DFT results

Crystal & Space group & Case & Theory & Result & measured \\
\hline
Bi2Sb4Se3Te6 & C2/m & sheet, 2 layers & r²SCAN & hole eff. mass (directional harmonic avg.) 0.404 mₑ & - \\
NaCl-type NaBr & - & (001) surface, d$_{slab}$ = 11.9 Å & AM05 & electron affinity 1.72 eV & NaBr (Fm-3m): electron affinity 0.4 eV (experimental parameter quoted from the review by Poole et al.) \\
CuPt-ordered Ga$_{0.5}$Al$_{0.5}$As & - & (11$\bar{2}$0) surface, d$_{slab}$ = 16.1 Å & MS2 & theoretical bandgap energy 1.14 eV & - \\
ordered PbS$_{0.5}$Se$_{0.5}$ & #166 & neutral vacant Pb site (Va$_{Pb}$), simulation box of 28 atoms & GGA-PBEsol & average outward relaxation of the first-neighbor shell around the defect 0.117 Å; maximum displacement of a host atom from its unrelaxed position 0.176 Å & - \\